Within the RPA on formation and cohesion (on PBEsol's orbitals), In4Sr (space group I4/mmm, No. 139) (remark: from fcc In) is found to have a formation energy by the RPA of -0.30 eV per atom.
Within the RPA on formation and cohesion (on PBEsol's orbitals), beryllium silicon nitride (BeSiN2) (space group Cmmm, No. 65) is found to have a formation energy by the RPA of -1.26 eV per atom and a cohesive energy by the RPA of 5.55 eV per atom.
Within the RPA on formation and cohesion (on PBEsol's orbitals), half-Heusler titanium nickel tin (remark: from hcp Ti and white Sn) is found to have a formation energy by the RPA of -0.59 eV per atom.
Within the RPA on formation and cohesion (on PBEsol's orbitals), orthorhombic nickel germanide is found to have a formation energy by the RPA of -0.26 eV per atom.
AlNi2 (space group P2/m, No. 10) was studied in the RPA on formation and cohesion (on PBEsol's orbitals), where its formation energy by the RPA equals -0.46 eV per atom.
B32 GaLi was studied in the RPA on formation and cohesion (on PBEsol's orbitals), where its formation energy by the RPA equals -0.35 eV per atom and its cohesive energy by the RPA equals 2.41 eV per atom. Experiment gives it a formation enthalpy of -69 kJ/mol (by direct reaction calorimetry).
Within the RPA on formation and cohesion (on PBEsol's orbitals), YZn2 (space group Imma) is found to have a formation energy by the RPA of -0.44 eV per atom and a cohesive energy by the RPA of 2.50 eV per atom. When it is measured, the formation enthalpy is -143.8 kJ/mol (powder, 298 K, zinc vapour pressure by dew point).
Within the RPA on formation and cohesion (on PBEsol's orbitals), AlTc2 (space group I4/mmm, No. 139) is found to have a formation energy by the RPA of -0.40 eV per atom and a cohesive energy by the RPA of 6.04 eV per atom.
Within the RPA on formation and cohesion (on PBEsol's orbitals), chlorine trifluoride (ClF3) (space group P-1, No. 2) is found to have a formation energy by the RPA of -0.44 eV per atom and a cohesive energy by the RPA of 1.14 eV per atom.
Within the RPA on formation and cohesion (on PBEsol's orbitals), YPt2Sn (space group P63/mmc) (remark: from white Sn) is found to have a formation energy by the RPA of -1.08 eV per atom.
Zr5Si3 (space group I4/mcm) was studied in the RPA on formation and cohesion (on PBEsol's orbitals) (remark: from hcp Zr), where its formation energy by the RPA equals -0.82 eV per atom. As measured, Zr5Si3 (P63/mcm) has a formation enthalpy of -146.7 kcal/mol (298 K).
Be4Rh3 (space group C2/m, No. 12) was studied in the RPA on formation and cohesion (on PBEsol's orbitals), where its formation energy by the RPA equals -0.62 eV per atom and its cohesive energy by the RPA equals 4.76 eV per atom.